At the EAM (force field) level, Ta₅Cu (space group Cmmm) shows a bulk modulus B of 158 GPa.
At the r2SCAN level, Cu₃BiS₂Te₂ (space group Cmm2) shows a D_calc of 6.265 g cm⁻³, an avg. NN distance rNN of 2.450 Å, a lattice parameter along the a axis of 8.107 Å, a unit cell dimension b of 8.341 Å, a lattice parameter c of 5.636 Å and a mean bond length between the Bi site and its 2 nearest neighbours of 2.690 Å.
At the PBEsol level, MgHgTe₂ (space group Cm) (remark: doubtful) shows an average high-frequency dielectric constant of 9.233 and a long-wavelength refractive index n∞ averaged over polarisation directions of 3.038.
According to HSE06, RuSn₂ (space group I4/mcm) ((100)-plane biaxial strain: +0.8%) has a V/N of 19.5 Å³/atom. As measured, unstrained RuSn2 (I4/mcm) has a volume of 19.37 Å³/atom (diffraction).
According to rVV10, GeSbTe3 (space group R-3) has a lowest q = 0 optical phonon frequency ν_opt (minus sign if imaginary) of 33.72 cm⁻¹.
According to SevenNet-0 (machine-learned potential), Ga₄Al₂AsSb₅ (space group P3m1) has a shear modulus (VRH average) of 17.84 GPa, a Young's modulus (Voigt–Reuss–Hill average) of 47.29 GPa, a C11 of 70.60 GPa, a C12 of 33.38 GPa, a C13 of 31.14 GPa and a C33 of 73.53 GPa.
At the HSE06 level, Sr₂CP₂ClBr (space group Cm) shows a calculated minimum direct band gap of 2.344 eV.
At the r2SCAN level, Ag₃PdNi (space group P2/m) (under 4 GPa) shows a magnetic moment of 0.13 μB/atom.
At the r2SCAN+D3(BJ) level, SnGeAs₂ (space group Cm) shows a formation energy from the elements of -0.05 eV/atom.
At the HSE06 level, AuCu5In2 (space group I4/mmm) shows a calculated VBM–CBM gap of 0.00 eV.
According to r2SCAN, Mg2Zn3Se5 (space group R3m) (on the lattice of Mg2Zn3S5) has an avg. NN distance rNN of 2.368 Å and a mean bond length between the Se site and its 4 nearest neighbours of 2.382 Å.
According to r2SCAN, RuPtO₄ (space group Cmmm) (under 6 GPa) has a V/N of 10.4 Å³/atom.